First-principles data

At the PET-OMat-S+D3(BJ) (machine-learned potential) level, monoclinic ordered Rb0.4Na0.6Br in C2/m, monoclinic shows a modulus of rigidity (Hill average) of 8.82 GPa, an aggregate Young's modulus Y (VRH) of 22.61 GPa, a polycrystalline Poisson's ratio ν (Hill average) of 0.282, an isotropic aggregate V_P of 2.957 km s⁻¹, a speed of sound (shear waves, polycrystal) of 1.630 km s⁻¹ and a Debye temperature from elastic constants of 170.4 K.

At the HSE level, monoclinic PbGe3Te4 in Pm, monoclinic shows a calculated density of 6.569 g/cm^3 and an average nearest-neighbor distance ⟨d_NN⟩ of 2.854 angstrom.

At the r2SCAN+rVV10 level, monoclinic Ni2CuAuS8 in C2/m, monoclinic shows a calculated density of 5.056 g/cm^3, an average nearest-neighbor distance ⟨d_NN⟩ of 2.189 angstrom, a unit-cell parameter a of 9.020 angstrom, a length of lattice vector b of 6.905 angstrom, a c-axis length of 7.955 angstrom and a lattice angle β of the conventional cell of 122.8 degrees.

At the HSE level, BaCd2Pd in Cmcm shows a calculated band gap of 0.00 eV.

At the r²SCAN level, Sc4NiPt3Cu4Sn4 in P-43m (+3% biaxial strain in the (001) plane, other dimensions held) shows an average nearest-neighbor distance ⟨d_NN⟩ of 2.811 angstrom, a smallest first-neighbour distance of scandium of 2.827 angstrom and a longest Sc bond length in the first coordination shell of 3.373 angstrom.

At the GGA-PBEsol level, trigonal Ta2Co8NiGa in P3m1, trigonal shows a calculated band gap of 0.00 eV.

At the PET-OMat-S+D3(BJ) (machine-learned potential) level, monoclinic KAuTeSe2 in C2/c, monoclinic shows a lowest Γ-point phonon frequency excluding acoustic modes (imaginary reported as negative) of 31.06 1/cm.

At the rMS-RPBEl level, tetragonal Pt4S in P-421c, tetragonal shows a volume per atom of 14.9 Å³/atom.

At the r²SCAN level, orthorhombic ordered In0.5Ga0.5Se in Imma, orthorhombic shows a density of states within about 0.4 eV of the Fermi energy of 0.334 states/eV per atom and a total energy with respect to the P4/mmm-ordered phase of -7.435 meV atom⁻¹.

According to TASK, cubic TiAl3N4 in Pm-3m, cubic has an optical reflectance for 589 nm light of 10.63 %, a real refractive index (589 nm) of 0.544, an Im(ñ) at 589 nm of 0.224, a real refractive index (193 nm) of 2.733 and an Im(ñ) at 193 nm of 1.024.

At the r2SCAN+rVV10+SOC level, In7GaN5Sb3 in R3m (remark: doubtful: it includes the strain energy of another functional's geometry) shows a heat of formation of 0.07 eV per atom.

According to rev-vdW-DF2, H2MnO2 in C2/m (-3% biaxial strain in the (001) plane, other dimensions held) has a largest local magnetic moment (spin contribution) of 4.445 μB, an elastic strain energy of 9.999 meV atom⁻¹ and an average in-plane stress (tensile positive) of -5.767 GPa. Experiment gives unstrained H2MnO2 (P-3m1) an ordered moment of 4.95 μB (powder, for Mn, low-temperature magnetic structure determination).

According to LDA, monoclinic ordered PdSe0.5S1.5 in P21, monoclinic (-2.4% biaxial strain in the (001) plane, other dimensions held) has a calculated band gap of 0.00 eV.

At the r2SCAN0 level, joséite-B (Bi4Te2S) shows a calculated band gap of 0.00 eV.

According to LAK, orthorhombic MnFeCoNi in Pmmm, orthorhombic (at 3 GPa) has a net magnetic moment μ of 0.24 μ_B/atom. Experiment gives MnFeCoNi (fcc, Fm-3m) at ambient pressure a saturation moment per atom of 0.19 μB (as-cast, not at 0 K).

According to GGA-PBEsol, rhombohedral NiCr2TiSe6 in R3, rhombohedral has a density of states within about 0.2 eV of the Fermi energy of 0.439 states/eV per atom, a spin polarization near E_F of 18.30 % and a largest local magnetic moment (spin contribution) of 2.498 μB.

At the PET-OMat-S (machine-learned potential) level, monoclinic CoFe2Se4 in C2/m, monoclinic shows a volume per atom of 16.3 Å³/atom.

At the r2SCAN+rVV10 level, alpha-GeSe in Pnma, orthorhombic (-3% biaxial strain in the (001) plane) shows a unit-cell parameter a of 10.68 angstrom, a length of lattice vector b of 3.691 angstrom, a c-axis length of 4.710 angstrom, a calculated density of 5.425 g/cm^3, an average nearest-neighbor distance ⟨d_NN⟩ of 2.534 angstrom and a smallest first-neighbour distance of selenium of 2.534 angstrom. As measured, GeSe (orthorhombic black-phosphorus-like, Pnma) has a = 10.82, c = 4.403 Å (Pnma setting, X-ray diffraction, on the paper's own axes). As measured, unstrained GeSe (orthorhombic, Pnma) has a density of 5.52 g/cm³.

According to N12, rhombohedral Sr2BiSbO6 in R-3, rhombohedral (at 8 GPa) has a conduction-band effective mass of 0.50 m_e.

At the LDA level, orthorhombic Sr4Ag3Sn in Pmm2, orthorhombic (remark: doubtful: it includes the strain energy of another functional's geometry) shows a heat of formation of -0.39 eV per atom.

At the HSE12s level, Cd8SeS3Te4 in Pm (at 2 GPa) shows a calculated band gap of 0.95 eV.

According to LDA, monoclinic Mg2CdO3 in P2/m, monoclinic has a volume per atom of 10.4 Å³/atom.

According to GGA-PBEsol, Mn2HfMoO8 in Cmmm has a calculated density of 6.812 g/cm^3, an average nearest-neighbor distance ⟨d_NN⟩ of 1.928 angstrom, a unit-cell parameter a of 6.468 angstrom, a length of lattice vector b of 6.519 angstrom, a c-axis length of 5.924 angstrom and an average distance from the Mo site to its 6 nearest neighbors of 1.959 angstrom.

At the r2SCAN+D3(BJ) level, Sc2S3 in Fddd (+1.2% biaxial strain in the (001) plane) shows a hole effective mass (harmonic mean over directions) of 0.444 m_e, an elastic strain energy of 2.506 meV atom⁻¹ and an average in-plane stress (tensile positive) of 1.571 GPa.

At the B1WC level, monoclinic ordered Rb2Zn0.5Cd0.5Ge0.5Sn0.5 in Cm, monoclinic (Cm order with 67% unlike pairs) shows a calculated band gap of 1.03 eV.

At the MACE-MPA-0 (machine-learned potential) level, trigonal ZrCr2SiC4 in P3m1, trigonal shows a lowest Γ-point phonon frequency excluding acoustic modes (imaginary reported as negative) of 71.99 1/cm.

At the SevenNet-0+D3(BJ) (machine-learned potential) level, monoclinic AgH4C2N3Se2 in P21/c, monoclinic (remark: without LO-TO splitting) shows a top zone-centre optical mode of 3433 1/cm.

According to HSE, Mo4IrRhCo2 in P4/mmm has a bulk modulus B_0 of 304 GPa.

According to PET-MAD-S 1.6 (machine-learned potential), tetragonal Ba2NiPtRu2Ge4 in P-4m2, tetragonal (+2.25% biaxial strain in the (001) plane) has an elastic strain energy of 7.351 meV atom⁻¹ and an average in-plane stress (tensile positive) of 2.347 GPa.

At the r²SCAN level, BiNbO4 in C2/c shows an optical transition energy (median) of 6.616 eV.

At the GGA-PBEsol level, orthorhombic NaHg in Cmcm, orthorhombic shows a heat of formation of -0.25 eV per atom. When NaHg (Cmcm) is measured, the formation enthalpy is -11 kcal/mol, or -0.239 eV/atom.

At the r²SCAN level, monoclinic Na4GaCl5 in C2/m, monoclinic shows a hole effective mass (harmonic mean over directions) of 2.256 m_e.